Computed values

[SevenNet-0 (machine-learned potential)] CTi2O6 (C222) (remark: without LO-TO splitting): highest optical phonon frequency at Γ = 1167 cm^-1
[DFT-PBE] BiSbO2Te2 (Cmmm), at 6 GPa: density of states within about 0.2 eV of the Fermi energy = 0.324 states/eV per atom
[GFN1-xTB (tight binding)] Ge: average volume per atom = 24.4 Å³/atom; vs observed: volume 22.63 Å³/atom (diffraction)
[DFT-PBEsol] rhombohedral Al3Ga3WO12 (R3): mass per unit volume = 6.085 g/cm^3, ⟨d_NN⟩ = 1.892 angstrom, lattice parameter a = 8.762 angstrom, c = 8.200 angstrom, average distance from the Al site to its 7 nearest neighbors = 2.074 angstrom
[DFT-PBEsol] orthorhombic Fe3NiO4 (Pmmm), -2% biaxial strain in the (001) plane: maximum first-shell O–neighbour separation r_max = 2.154 angstrom, strain along the (001) plane normal = 3.077 %
[DFT-PBEsol] W3AlC2 (P63/mmc), -2.4% uniaxial strain along [0001]: average volume per atom = 12.2 Å³/atom
[PET-MAD-S 1.6+D3(BJ) (machine-learned potential)] monoclinic GaAl3N4 (Pm): average volume per atom = 10.6 Å³/atom
[DFT-PBE] trigonal MnCdPI (P3m1): mass per unit volume = 5.688 g/cm^3, ⟨d_NN⟩ = 2.679 angstrom, lattice parameter a = 3.907 angstrom, c = 7.183 angstrom, average distance from the Cd site to its 4 nearest neighbors = 2.857 angstrom
[DFT-PBEsol] half-Heusler IrMnSb (F-43m): incompressibility = 158 GPa
[PBE+D3(BJ)] rock-salt SrSe (Fm-3m), +1.2% uniaxial strain along [001]: average volume per atom = 30.2 Å³/atom; vs observed: unstrained SrSe (Fm-3m): volume 30.23 Å³/atom (diffraction)
[DFT-HSE06] monoclinic MnGeS2 (C2/m), -1.5% biaxial strain in the (001) plane: calculated bandgap energy = 1.11 eV
[DFT-PBE] tetragonal LiBiHfZrO6 (I-4): m_e* = 0.49 m_e